LiAu2Tl (space group #51)
functional: r2SCAN meta-GGA
volume: 22 Å³/atom

ordered CdSb0.75As0.25 (space group #7)
functional: r2SCAN+rVV10
volume: 27 Å³/atom

mullite-type Bi2Al4O9
functional: r2SCAN meta-GGA
volume: 12 Å³/atom
measured: volume = 11.87 Å³/atom (diffraction)

Ba2CuAu (space group #194)
functional: r2SCAN meta-GGA
volume: 38 Å³/atom

Sb5Te4 (space group #164)
functional: r2SCAN meta-GGA
volume: 32 Å³/atom

TiNbRu2 (space group #221)
functional: r2SCAN meta-GGA
volume: 15 Å³/atom

CsSnSb (space group #186)
functional: r2SCAN+rVV10
volume: 41 Å³/atom

YCoC (space group #131)
functional: r2SCAN meta-GGA
volume: 15 Å³/atom

epsilon-Cu15Si4
functional: r2SCAN meta-GGA
volume: 12 Å³/atom
measured: volume = 11.99 Å³/atom (diffraction)

BaMg3BiSb2Te (space group #164)
functional: optB86b-vdW
volume: 33 Å³/atom

Li4RhH5 (space group #87)
functional: r2SCAN meta-GGA
volume: 8 Å³/atom
measured: Li4RhH5 (Cmcm): volume = 7.78 Å³/atom (diffraction)

anti-litharge copper(I) iodide
functional: optB86b-vdW
volume: 26 Å³/atom
measured: CuI (F-43m): volume = 27.74 Å³/atom (diffraction)

Sr3Ca2Ge (space group #213)
functional: r2SCAN meta-GGA
volume: 43 Å³/atom

Rb2Sn4TeBr8 (space group #87)
functional: HSEsol
volume: 36 Å³/atom

KCoMn2O6 (space group C2/m)
functional: r2SCAN+U
volume: 11 Å³/atom

BiInSi2Te6 (space group #149)
functional: r2SCAN+rVV10
volume: 33 Å³/atom

ZrNbC2 (space group P4/nmm)
functional: r2SCAN meta-GGA
volume: 12 Å³/atom

HfTiN2 (space group I41/amd)
functional: DFT (PBEsol)
volume: 10 Å³/atom

sodium tetrachlorobismuthate (space group #18)
functional: r2SCAN+rVV10
volume: 28 Å³/atom

CuGa(CN)4 (space group #215)
functional: r2SCAN+D4
volume: 18 Å³/atom

chalcopyrite BeCN2 (space group I-42d), no spin
functional: HSE06 hybrid DFT
volume: 6 Å³/atom

ZnAl3 (space group #221)
functional: r2SCAN meta-GGA
volume: 16 Å³/atom

Ba4YBi2TaO12 (space group #146)
functional: r2SCAN meta-GGA
volume: 16 Å³/atom

K12Al2O5 (space group F-43m)
functional: r2SCAN meta-GGA
volume: 51 Å³/atom

Ag3CuZnBeSi2Se7S (space group #1)
functional: r2SCAN meta-GGA
volume: 22 Å³/atom

SbICl2 (space group #62)
functional: HSE06+D3
volume: 32 Å³/atom

ordered Ga2Te1.5Se1.5 (space group #1)
functional: r2SCAN+rVV10
volume: 28 Å³/atom

Ca2Hf7O16 (space group #148)
functional: r2SCAN meta-GGA
volume: 12 Å³/atom
measured: volume = 12.21 Å³/atom (diffraction)

Ti7NbN8 (space group R-3m)
functional: r2SCAN meta-GGA
volume: 10 Å³/atom

TlSiSe3 (space group R-3)
functional: r2SCAN+rVV10
volume: 26 Å³/atom

nitrogen (space group #136)
functional: rev-vdW-DF2
volume: 22 Å³/atom

thallium metaphosphate (space group #62)
functional: r2SCAN+rVV10
volume: 16 Å³/atom